Simulation summary

Within MACE-MPA-0 (machine-learned potential), BAl4As5 [I-4] is found to have a heat of formation of -0.30 eV/atom.

GePbSi2C3Sn [Cm] was studied in PET-MAD-S 1.6 (machine-learned potential), where its heat of formation equals 0.63 eV/atom.

Within SevenNet-l3i5 (machine-learned potential), Ba3HfSn2O9 [P-3m1] is found to have a heat of formation of -2.60 eV/atom.

Pt4Pd6LiAg [I4/mmm] was studied in PBEsol, where its heat of formation equals -0.09 eV/atom.

Within GAM, ordered W0.5Mo0.5 [Cmmm] is found to have a heat of formation of 0.00 eV/atom.

Within HSE06, Al2SiO [I-42d] (remark: doubtful: it includes the strain energy of another functional's geometry) is found to have a heat of formation of -0.92 eV/atom.

In2Ga3P4Sb [R3m] was studied in HSE06, where its heat of formation equals -0.33 eV/atom.

Within PET-OMat-S (machine-learned potential), Zr2CrN [R-3m] is found to have a heat of formation of -0.62 eV/atom.

Within MACE-MPA-0 (machine-learned potential), CoPt5Cu6 [P-62m] is found to have a heat of formation of -0.10 eV/atom.

When La2O3 (P-3m1) is measured, the formation enthalpy is -1793 kJ/mol (298 K, combustion calorimetry). La2O3 (lanthanum(III) oxide) [Pnma] was studied in MACE-MPA-0+D3(BJ) (machine-learned potential), where its heat of formation equals -3.62 eV/atom.

Within BEEF-vdW, CrMoCo8 [P4/m] (remark: doubtful) is found to have a heat of formation of 0.09 eV/atom.

Pb2Ge3C [Imm2] was studied in LDA, where its heat of formation equals 0.53 eV/atom.

SrCaHg2Sn2 [P3m1] was studied in HSE06, where its heat of formation equals -0.59 eV/atom.

Within LAK, WVSiGe3 [Amm2] is found to have a heat of formation of 0.04 eV/atom.

Ca3In2Sn [Cmmm] was studied in PET-MAD-S 1.6 (machine-learned potential), where its heat of formation equals -0.61 eV/atom.

Within WC, CaIn2S3O [Cm] (remark: doubtful: it includes the strain energy of another functional's geometry) is found to have a heat of formation of -1.24 eV/atom.